Simulation summary

sX-LDA run on RbAlSbH(11-20) surface (R3m, rhombohedral), d_slab = 17.5 Å finished: calculated VBM–CBM gap = 1.55 eV
r2SCAN+rVV10 run on D023 MgAg3 finished: calculated VBM–CBM gap = 0.00 eV
DFT-PBEsol run on KNaMnH6 (F-43m) finished: calculated VBM–CBM gap = 2.14 eV
DFT-r2SCAN run on ordered Hg0.5Zn0.5Te(110) surface (I-42d, tetragonal), d_slab = 6.7 Å finished: calculated VBM–CBM gap = 1.54 eV
MGGAC run on MgHfZrPd(110) surface (P4mm, tetragonal), d_slab = 6.9 Å finished: calculated VBM–CBM gap = 0.00 eV
vdW-DF run on Y5RhAu4 (P4/mmm), (110) surface, 10.0 Å film finished: calculated VBM–CBM gap = 0.00 eV
LAK run on ScAgHfSe4 (Imma) finished: calculated VBM–CBM gap = 0.87 eV
DFT-PBEsol run on Pt2Au(0001) surface (P-3m1, trigonal), d_slab = 20.9 Å finished: calculated VBM–CBM gap = 0.00 eV
DFT-HSE06 run on GaAl2N3, (010) thin film, thickness ≈ 14 Å, indexed as {110} in the underlying cubic cell, In substituted for the outermost Al finished: calculated VBM–CBM gap = 2.57 eV
DFT-HSE06 run on ScPdSi, (11-20) thin film, roughly 11 angstroms thick, using the ordered phase's crystallographic axes finished: calculated VBM–CBM gap = 0.00 eV
HSE06+D3(BJ) run on ordered WS1.5Se0.5 (R3m, rhombohedral) finished: calculated VBM–CBM gap = 1.35 eV
HSE03 run on MnS2 (P-3m1) finished: calculated VBM–CBM gap = 0.00 eV; vs measured: MnS2 (Pa-3): band gap = 2.0 eV (approximate value quoted from Zhou et al.)
r2SCAN+SOC run on ThCd2(10-11) surface (P6/mmm, hexagonal), d_slab = 10.6 Å finished: calculated VBM–CBM gap = 0.00 eV
DFT-HSE06 run on Ti3MoRh2(110) surface (P4/mmm, tetragonal), d_slab = 8.8 Å finished: calculated VBM–CBM gap = 0.00 eV
DFT-HSE06 run on AgZn4(001) surface (C2/m, monoclinic), d_slab = 11.6 Å finished: calculated VBM–CBM gap = 0.00 eV
DFT (LDA) run on CaAg2S2 (P-3m1), (11-20) surface, 10.3 Å film finished: calculated VBM–CBM gap = 0.84 eV